Calculated properties

[r2SCAN meta-GGA] InAl2GaP2Bi2 (space group Amm2): theoretical band gap = 0.00 eV
[DFT-LDA] eta-Ti3N2 (space group R-3m), at 10 GPa: density of states within about 0.2 eV of the Fermi level = 0.501 states/eV per atom
[r2SCAN meta-GGA] Cu2ZnSiSe4 (space group I-42m) (remark: without LO-TO splitting): highest zone-center phonon = 403 cm-1
[HSE06 hybrid DFT] CaLaS2 (calcium lanthanum sulfide) (space group P4/mmm): theoretical band gap = 0.00 eV
[PET-MAD-S 1.6 (machine-learned potential)] Ga2S2Te (space group Cc), +1.5% uniaxial strain along [100] (remark: without LO-TO splitting): highest zone-center phonon = 381 cm-1
[SevenNet-l3i5 (machine-learned potential)] AlGa2PSb2 (space group I-4m2): formation energy = -0.20 eV/atom
[HSE06 hybrid DFT] InGa2AsSb2 (space group P3m1): volume = 29.0 Å³/atom
[HSE06 hybrid DFT] MoCo4Rh2Ga (space group P4/mmm) (remark: doubtful: the reference from which the result counts may be unsound): formation energy = 0.23 eV/atom
[mBEEF] CdGa2O4 (cadmium gallium oxide) (space group P-42m): electron effective mass = 0.28 m_e
[SevenNet-0 (machine-learned potential)] MnZnCl2 (space group C2/m), on the lattice of MnHgCl2 (remark: doubtful: it relaxed to a cell whose proportions differ from the given one's by over 8%): highest zone-centre vibration of the computed cell = 229.2 cm⁻¹
[DFT-LDA] Ca-Mg-Sn compound CaMgSn (space group P4/nmm): density of states within about 0.4 eV of the Fermi level = 0.233 states/eV per atom
[GW (G0W0@HSE06)] wurtzite BeO (space group P63mc), +1% uniaxial strain along [1-100]: theoretical band gap = 11.13 eV [experiment: unstrained BeO (wurtzite, P63mc): band gap = 10.6 eV]
[r2SCAN meta-GGA] Cs2SI4 (space group I4/mmm): electron effective mass = 0.63 m_e
[HLE16] SrNiSO6 (space group P312) (remark: doubtful): mean electronic relative permittivity = 6.546, long-wavelength refractive index (mean over directions) = 2.558
[rVV10] SrCaCdI6 (strontium calcium cadmium iodide) (space group P312): bulk modulus = 16 GPa
[DFT (PBEsol)] Mg-Ni-Ag compound Mg2NiAg (space group Fm-3m) (remark: without LO-TO splitting): highest zone-center phonon = 283 cm-1